Simulation summary

Sn3S4Se2 (space group P3m1, no. 156) by PBEsol+SOC -> theoretical lowest direct bandgap 1.080 eV
CsLiSO4 (space group F-43m, no. 216) by LDA -> theoretical lowest direct bandgap 5.138 eV
Cd3S2Se (space group R3m, no. 160) by vdW-DF-cx -> theoretical lowest direct bandgap 0.681 eV
ZrSSe (space group P21/m, no. 11) by r²SCAN -> theoretical lowest direct bandgap 1.114 eV
Cs3Li2Br5 (space group Imm2, no. 44) by LAK -> theoretical lowest direct bandgap 5.147 eV
Sc3AlN4 (space group Pm-3m, no. 221), at 8 GPa by LC-ωPBE -> theoretical lowest direct bandgap 6.259 eV
orthorhombic tridymite (SiO2) (space group C2221, no. 20), at 4.5 GPa by HSE -> theoretical lowest direct bandgap 7.775 eV; vs measured: SiO2 (P42/mnm) at ambient pressure: optical gap = 8.75 eV (single crystal, 290 K, optical absorption threshold)
Cs4SSe (space group R-3m, no. 166) by GGA-PBEsol -> theoretical lowest direct bandgap 2.238 eV